Simulation summary

crystal  symmetry  lab value  theory  volume [Å³/atom]
CaFeTeO6  No. 5  -  r2SCAN+U  12.7
iron cobalt silicide Fe5Co6Si  No. 71  -  r²SCAN  11.3
calcium gold indium silicide Ca2Au3In4Si2  No. 65  -  r²SCAN  22.8
CuGePS  No. 160  -  r2SCAN+rVV10  18.5
magnesium mercury telluride MgHg4Te5  No. 119  -  HSE  35.0
Sb4Te2Se  R-3m  -  r2SCAN+D4  31.3
orthorhombic barium cerate  No. 62  volume 17.01 Å³/atom (diffraction)  HSE  16.9
lanthanum niobium oxide La3Nb8O24  No. 12  -  r²SCAN  14.0